Computed values

Calculations on a neutral In-on-P antisite in rock-salt InP (Fm-3m) (32-atom cell, In-rich) with PET-OMAD-S (machine-learned potential) yield a defect formation energy of 0.56 eV. Calculations on a Sb atom occupying a Sn lattice site in SnPtTe₄ (P2/m, monoclinic) (on 1 of 4 sublattice sites) with PBE+D3(BJ) yield a D(E) averaged from about 0.4 eV below to about 0.4 eV above EF of 0.419 states/eV per atom. Calculations on the (1 1 0) surface of hafnium(IV) silicate (HfSiO₄) (I4₁/amd, tetragonal) (9.3 Å thin film) with DFT (PBE) yield an electron affinity χ of 3.43 eV. With DFT (PBE), we obtain for NiGa₂Se₄ (1 0 1) (I4̄2m, tetragonal) (14.8 Å thin film) a specific surface energy of 0.38 J m⁻². Calculations on the (0 0 1) surface of vanadium(IV) oxide (VO₂) (Pnma, orthorhombic) (8.4 Å thin film) with DFT (PBEsol) yield a maximum local spin moment of 1.110 Bohr magnetons. Calculations on TiNiSi₂ (0 0 1) (Pmmn, orthorhombic) (9.7 Å thin film) with PW91 yield an electron work function of 3.62 eV. With SCAN, we obtain for a neutral missing Zn atom (site 4 of 4) in ordered Mg₀.₂Zn₀.₈O (R3m, rhombohedral) (30-atom simulation cell) a computed largest Eg near the Fermi energy of 1.442 eV and a computed energy gap between occupied and unoccupied states of 0.000 eV. Measurements on Mg0.2Zn0.8O (wurtzite, P63mc) find a band gap of 3.58 eV (film, 300 K, UV-Vis transmittance and reflectance). With DFT (r2SCAN), we obtain for V₂RhCoGe₂ (1 0 0) (Pmn2₁, orthorhombic) (5.6 Å thin film) a specific surface energy of 2.02 J m⁻². Calculations on Li₂GeSe₂S (Cc, monoclinic) with DFT (PBE) yield a formation energy of -0.81 eV per atom. Calculations on SnPtSe₄ (1 1 0) (Imma, orthorhombic) (10.9 Å thin film) with DFT (PBE) yield an avg. NN distance rNN of 2.528 Å, a slab thickness between the outermost nuclei of 9.121 Å and a shortest interatomic contact of 2.437 Å. Calculations on beta-tritin tetranitride (0001) (P6₃/m, hexagonal) (3.4 Å thin film) with DFT (PBEsol) yield an avg. NN distance rNN of 2.012 Å, a slab thickness between the outermost nuclei of 3.018 Å and a shortest interatomic contact of 1.998 Å. Calculations on elemental selenium (Se) (P3₁21, trigonal) ((0001) biaxial strain, ε∥ = -0.8%) with DFT (PBE) yield an a of 4.029 Å and a cell length c of 5.283 Å. Experiment gives unstrained Se (γ, P3121) a = 4.36, c = 4.96 Å.